{"compound": "MgZn3Te4", "space_group": "Amm2", "method": "DFT (r2SCAN)", "remark": "without LO-TO splitting", "maximum zone-center phonon frequency (no LO-TO splitting) [cm⁻¹]": 281}
{"compound": "ZrGeO4", "space_group": "Cmmm", "method": "DFT (PBEsol)", "one-third of the trace of the high-frequency dielectric tensor": 4.937, "direction-averaged n(0)": 2.222}
{"compound": "Fr2MnI4Cl2", "space_group": "I4/mmm", "method": "PBEsol+U", "maximum local spin moment [μB]": 3.968}
{"compound": "InAl3Sb2As2", "space_group": "Cm", "method": "DFT (r2SCAN)", "ΔE_f [eV per atom]": -0.35}
{"compound": "Mg3BN3", "space_group": "P4/mmm", "method": "DFT (r2SCAN)", "remark": "without LO-TO splitting", "maximum zone-center phonon frequency (no LO-TO splitting) [cm⁻¹]": 1778}
{"compound": "LaAsS2", "space_group": "Cm", "method": "DFT (PBEsol)", "remark": "without LO-TO splitting", "maximum zone-center phonon frequency (no LO-TO splitting) [cm⁻¹]": 349}
{"compound": "Sc2RuPt", "space_group": "P4/mmm", "system": "+2% isotropic strain within the (100) plane", "method": "PET-OMAD-S (machine-learned potential)", "frequency of the lowest Γ-point optical mode (negative values denote imaginary frequencies) [cm⁻¹]": 114.3}
{"compound": "PtSn2Se6", "space_group": "R-3", "method": "r2SCAN+D3(BJ)", "volume [Å^3/atom]": 24.8}
{"compound": "K2Li2SnTe4", "space_group": "Fmm2", "system": "+3.6% isotropic strain within the (001) plane", "method": "HISS", "calculated band gap E_g [eV]": 2.11}
{"compound": "Sn2Si3Ge3", "space_group": "Cm", "method": "hybrid DFT (HSE06)", "remark": "doubtful", "electron effective mass [m0]": 0.24}
{"compound": "Mg3CdO2S2", "space_group": "C2", "method": "DFT (r2SCAN)", "electron effective mass [m0]": 0.27}
{"compound": "Al2NP", "space_group": "R3m", "method": "DFT (r2SCAN)", "lattice parameter a [Å]": 3.458, "c-axis length [Å]": 17.36, "crystal density [g/cm^3]": 2.742, "average nearest-neighbor distance [Å]": 2.025, "shortest N–neighbor distance in the first coordination shell [Å]": 1.896, "largest N–ligand distance in the first coordination shell [Å]": 2.065}
{"compound": "CsLi2Cl2I", "space_group": "P21/m", "method": "MACE-MPA-0 (machine-learned potential)", "remark": "without LO-TO splitting", "maximum zone-center phonon frequency (no LO-TO splitting) [cm⁻¹]": 442}
{"compound": "MgLaGe2", "space_group": "P4/mmm", "method": "DFT-LDA", "DOS near E_F (about ±0.2 eV) [states/eV per atom]": 0.498, "Fermi velocity averaged over the Fermi surface [10⁵ m/s]": 6.855}
{"compound": "Nb6IrRh", "space_group": "Pm-3", "method": "DFT (PBEsol)", "ΔE_f [eV per atom]": -0.36}
{"compound": "rhombohedral Sb", "system": "-1.5% isotropic strain within the (10-10) plane", "method": "PET-OMAD-S (machine-learned potential)", "volume [Å^3/atom]": 29.2, "observed": "unstrained Sb (R-3m): volume 30.21 Å³/atom (299 K, diffraction)"}
{"compound": "alpha-BaHfP2O8", "system": "-1.5% strain applied along the [001] axis", "method": "DFT (r2SCAN)", "lattice parameter a [Å]": 8.589, "unit cell dimension b [Å]": 5.331, "c-axis length [Å]": 7.772, "crystal density [g/cm^3]": 4.727, "average nearest-neighbor distance [Å]": 1.677, "shortest P–neighbor distance in the first coordination shell [Å]": 1.508}
{"compound": "Hf2CdN", "space_group": "Cmcm", "method": "PET-OMat-S (machine-learned potential)", "remark": "without LO-TO splitting", "maximum zone-center phonon frequency (no LO-TO splitting) [cm⁻¹]": 537}
{"compound": "Cu3GeN", "space_group": "Pm-3m", "method": "N12", "DOS near E_F (about ±0.2 eV) [states/eV per atom]": 0.423}
{"compound": "SbB3O6", "space_group": "C2", "method": "DFT (r2SCAN)", "crystal density [g/cm^3]": 3.778, "average nearest-neighbor distance [Å]": 1.432, "c-axis length [Å]": 6.405, "β (conventional cell) [degrees]": 105.5, "mean distance d_avg of the 6 nearest atoms from the Sb site [Å]": 2.326}
{"compound": "Ba3Sb2O8", "space_group": "R-3m", "system": "+1.2% isotropic strain within the (0001) plane", "method": "r2SCAN+rVV10", "energy relative to the unstrained structure [meV per atom]": 1.670, "average in-plane stress (tensile positive) [GPa]": 1.265}
{"compound": "Pt3Cu2Ge", "space_group": "Cmmm", "method": "MACE-MPA-0 (machine-learned potential)", "frequency of the lowest Γ-point optical mode (negative values denote imaginary frequencies) [cm⁻¹]": 54.79}
{"compound": "ScBrCl2", "space_group": "P1", "method": "rVV10", "ΔE_f [eV per atom]": -2.24}
{"compound": "CaScAu2Ga2", "space_group": "P-3m1", "system": "lattice fixed to that of SrScAu2Ga2", "method": "PET-OMAD-S (machine-learned potential)", "remark": "without LO-TO splitting", "maximum zone-center phonon frequency (no LO-TO splitting) [cm⁻¹]": 206}